Simulation summary

Within GW (G0W0 from r2SCAN), RbAg2AuSe2 (C2/m) is found to have a calculated energy band gap of 2.6 eV.
Within DFT-r2SCAN, K2SBr3F3 (Fmm2) is found to have a calculated energy band gap of 1.9 eV.
Sc4AsSb2Bi (P2/m) was studied in DFT-HSE06, where its calculated energy band gap equals 0.0 eV.
Pd4CuNiIn6 (I4/mmm) was studied in DFT-HSE06, where its calculated energy band gap equals 0.0 eV.
Within evGW0@r2SCAN, Sr4MgZnSb4 (Cm) ((001)-plane biaxial strain: +1.5%, cell clamped out of plane) is found to have a calculated energy band gap of 1.4 eV.
Within DFT-HSE06, LaZrN2 (R-3m) is found to have a calculated energy band gap of 0.0 eV.
Au2AlAsSe4 (I-4) was studied in HSE12s, where its calculated energy band gap equals 1.3 eV.
Within r2SCAN+D3(BJ), PtTe (R-3m) is found to have a calculated energy band gap of 0.0 eV. Experimentally, it has a band gap of 0 eV (a metal, no gap).
Sc3ZnC (Cmcm) (same cell size and shape as Sc3ZnO) was studied in DFT-HSE06, where its calculated energy band gap equals 0.0 eV.
Within GW (G0W0 from HSE06), SiSb4Te7 (P-3m1) (remark: doubtful) is found to have a calculated energy band gap of 0.5 eV.
Ag4In3Sn3 (P2/c) was studied in HISS, where its calculated energy band gap equals 0.0 eV.
Nb2Ta2S5Se3 (P3m1) (P = 3 GPa) was studied in HSE06+D3(BJ), where its calculated energy band gap equals 0.0 eV.
Within DFT-r2SCAN, Z-phase NbCrN (under biaxial strain of -0.8% in the (100) plane) is found to have a calculated energy band gap of 0.0 eV.
HfFe5 (F-43m) (under biaxial strain of +2% in the (001) plane) was studied in DFT-HSE06, where its calculated energy band gap equals 0.0 eV.
Cs2RhCl2Br4 (I4/mmm) was studied in BLYP, where its calculated energy band gap equals 0.0 eV.
A sheet of SnInBiTe4 (+3% uniaxial strain along the shortest lattice vector, other dimensions fixed) was studied in HSEsol, where its calculated energy band gap equals 0.8 eV.
ZnTe (P6422) (at 2 GPa) was studied in GLLB-SC, where its calculated energy band gap equals 1.0 eV. As measured, ZnTe (zincblende, F-43m) at ambient pressure has a band gap of 2.28 eV (300 K).
MnZn2InN (P4/mmm) (same cell size and shape as MnCo2InN) was studied in DFT-r2SCAN, where its calculated energy band gap equals 0.0 eV.
silicon diselenide (P-3m1) was studied in HSE06+D3(BJ), where its calculated energy band gap equals 1.1 eV. Experimentally, SiSe2 (phase not stated) has a band gap of 2.4 eV.
A sheet of Ti2MoS6 was studied in DFT-HSE06, where its calculated energy band gap equals 0.0 eV.
Within N12-SX, MgHgSi2As4 (Fmm2) is found to have a calculated energy band gap of 0.8 eV.
MgAg2GeSe4 (C2) was studied in DFT-HSE06, where its calculated energy band gap equals 1.6 eV.
CuPS3 (P-1) was studied in DFT-HSE06, where its calculated energy band gap equals 0.0 eV. Experiment gives CuPS3 (P42/mnm) a band gap of 2.2 eV (298 K, UV-vis diffuse reflectance).
Zr5B4 (R-3m) (same cell size and shape as Zr5C4) was studied in DFT-PBEsol, where its calculated energy band gap equals 0.0 eV.